Computed values

When the scandium aluminum nitride Sc2AlN3 (P4/mmm) is calculated with DFT (r2SCAN), the bulk modulus is 222 GPa.

When LiZnPSe4 (I-4) is calculated with DFT-PBEsol, the bulk modulus is 26 GPa.

We ran rigid-ion Morse (force field) on TiGeO4 (Cmmm) (cell parameters taken from SnGeO4) and found that its bulk modulus is 178 GPa.

When Ti2Nb3ZrN6 (P3m1) is calculated with SevenNet-l3i5 (machine-learned potential), the bulk modulus is 273 GPa.

We ran PBE+D3(BJ) on Sb2STe2 (R3m) and found that its bulk modulus is 42 GPa.

We ran DFT-PBEsol on the magnesium zinc oxide Mg5Zn2O7 (C2/m) and found that its bulk modulus is 165 GPa.

We ran PET-OMat-S (machine-learned potential) on the tantalum niobium nitride TaNbN2 (P-6m2) and found that its bulk modulus is 338 GPa.

When Ni5CuSn6 intermetallic (P-3m1) is calculated with PET-OMat-S (machine-learned potential), the bulk modulus is 106 GPa.

When H2CdO2 (Cm) is calculated with SevenNet-0+D3(BJ) (machine-learned potential), the bulk modulus is 60 GPa. Experimentally, H2CdO2 (P-3m1) has a bulk modulus of 37.6 GPa (powder, 300 K, X-ray diffraction in a diamond anvil cell).

When low quartz (silicon(IV) oxide) is calculated with rigid-ion Morse (force field), the bulk modulus is 38 GPa. As measured, it has a bulk modulus of 36.4 GPa (quartz, isothermal, static compression).

When zinc-blende magnesium telluride is calculated with DFT-PBE, the bulk modulus is 34 GPa.

When the tantalum molybdenum nitride TaMoN2 (P-3m1) is calculated with PET-OMat-S (machine-learned potential), the bulk modulus is 340 GPa.

We ran PET-OMat-S (machine-learned potential) on FePd3Cu3Al intermetallic (P-4m2) and found that its bulk modulus is 149 GPa.

When NaCl-type indium(II) selenide is calculated with DFT (LDA), the bulk modulus is 61 GPa. Experimentally, it has a bulk modulus of 51.2 GPa (rock-salt, high-pressure phase, extrapolated to zero pressure, powder XRD).

We ran DFT-PBEsol on the lanthanum palladium antimonide LaPdSb2 (P4/nmm) and found that its bulk modulus is 71 GPa.

When TaIrCo2 intermetallic (P4/mmm) is calculated with DFT-PBEsol, the bulk modulus is 299 GPa.

We ran PET-OMAD-S (machine-learned potential) on HgZnSiS4 (I-4) and found that its bulk modulus is 39 GPa.

We ran GFN1-xTB (tight binding) on TaSi5Ge6 (C2) and found that its bulk modulus is 77 GPa.

When the scandium aluminum nitride ScAlN2 (P4/mmm) is calculated with DFT-PBEsol, the bulk modulus is 227 GPa.

We ran PET-MAD-S 1.6 (machine-learned potential) on SnSi7C8 (R3m) and found that its bulk modulus is 196 GPa.

We ran DFT-PBEsol on CsTlAs2F12 (P-1) and found that its bulk modulus is 17 GPa.

When 3C-SiC (F-43m) is calculated with DFT-PBE, the bulk modulus is 214 GPa. When SiC (F-43m) is measured, the bulk modulus is 221 GPa (zinc-blende (B3, 3C), powder, 300 K, in situ synchrotron XRD).

When Ge2N2O (Imm2) is calculated with DFT-PBE, the bulk modulus is 79 GPa.

When TiSiC2 (P63mc) is calculated with PET-OMat-S (machine-learned potential), the bulk modulus is 180 GPa.

When BiTaBa6Na2O12 (R-3) is calculated with MACE-MPA-0+D3(BJ) (machine-learned potential), the bulk modulus is 82 GPa.

When trisilver arsenide (Pm-3m) is calculated with PET-OMAD-S (machine-learned potential), the bulk modulus is 105 GPa.

When L12 Pd3Au is calculated with DFT-PBEsol, the bulk modulus is 198 GPa.

When MnCaSO2 (P4/mmm) is calculated with PET-OMat-S (machine-learned potential), the bulk modulus is 86 GPa.

We ran DFT-PBEsol on Ta (Im-3m) and found that its bulk modulus is 209 GPa. In experiments on it, the bulk modulus is 191.6 GPa (single crystal, resonant ultrasound spectroscopy).

We ran PET-OMat-S+D3(BJ) (machine-learned potential) on AlGa4PAs4 (Cm) and found that its bulk modulus is 70 GPa.

We ran DFT (LDA) on the tin copper oxide SnCuO2 (P4mm) and found that its bulk modulus is 44 GPa.

When the niobium phosphide Nb5P6 (P63/mcm) is calculated with MACE-MPA-0 (machine-learned potential), the bulk modulus is 119 GPa.